Computed values

LDA gives AlSb in #187 a cell volume per atom of 21.7 Å^3/atom. As measured, AlSb (F-43m) has a volume of 28.86 Å³/atom (diffraction).
GGA-PBEsol gives EuTe in #225 a cell volume per atom of 32.3 Å^3/atom. In the lab, it shows a volume of 35.68 Å³/atom (diffraction).